First-principles data

PBEsol predicts that CuAuSb (F4̄3m, #216) (lattice parameters set to AuSnSb values) has a N(E) within ~0.2 eV of E_F of 0.429 states/eV per atom and an average band velocity magnitude at E_F of 7.778 10⁵ m/s.
LDA gives CuZnLaCa (P3m1, #156) a N(E) within ~0.2 eV of E_F of 0.838 states/eV per atom.
r2SCAN predicts that TaPtAl (Imma) has a N(E) within ~0.2 eV of E_F of 0.518 states/eV per atom.
In experiments on Co4N (Pm-3m), the ordered moment is 1.43 μB (film, for Co, 300 K, XMCD). r2SCAN predicts that Co₄N (Pm3̄m, #221) ((111) in-plane biaxial strain of -1.5%) has a N(E) within ~0.2 eV of E_F of 0.830 states/eV per atom, a near-E_F spin polarization of -75.56 %, a largest atomic spin magnetic moment of 2.101 Bohr magnetons, a strain energy of 2.440 meV/atom and a mean biaxial stress (tension positive) of -4.222 GPa.
HSE06 predicts that Cu₄ZrLi (F4̄3m, #216) has a N(E) within ~0.2 eV of E_F of 0.436 states/eV per atom.
SOGGA gives Hf2Se3Te (P3m1) a N(E) within ~0.2 eV of E_F of 0.200 states/eV per atom.
r2SCAN gives Ni₅Ta (P6̄2m, #189) (-1.5% uniaxial deformation along [0001]) a N(E) within ~0.2 eV of E_F of 0.726 states/eV per atom, a strain energy of 2.495 meV/atom and a longitudinal stress in uniaxial tension (+) or compression (−) of -4.662 GPa.
TM predicts that TaW₃ (P4/mmm, #123) (lattice parameters set to W₃Mo values) has a N(E) within ~0.2 eV of E_F of 0.348 states/eV per atom and an average band velocity magnitude at E_F of 7.865 10⁵ m/s.
PBEsol predicts that InCuBa (P6̄m2, #187) has a N(E) within ~0.2 eV of E_F of 0.696 states/eV per atom, an average band velocity magnitude at E_F of 5.070 10⁵ m/s, a G_VRH of 11.33 GPa, an E_Hill of 30.89 GPa, an elastic tensor component C11 of 60.80 GPa and an elastic tensor component C12 of 43.46 GPa.
HSE06 gives PdPtSr₂ (Fm3̄m, #225) a N(E) within ~0.2 eV of E_F of 0.119 states/eV per atom.
LDA predicts that ZrRuRhGa (F-43m) (+3.38% shear strain between [110] and [001]) has a N(E) within ~0.2 eV of E_F of 0.100 states/eV per atom, a strain energy of 5.176 meV/atom and a tangential stress of 3.307 GPa.
optB88-vdW predicts that AgPdZr₄ (Cmmm, #65) has a N(E) within ~0.2 eV of E_F of 0.534 states/eV per atom.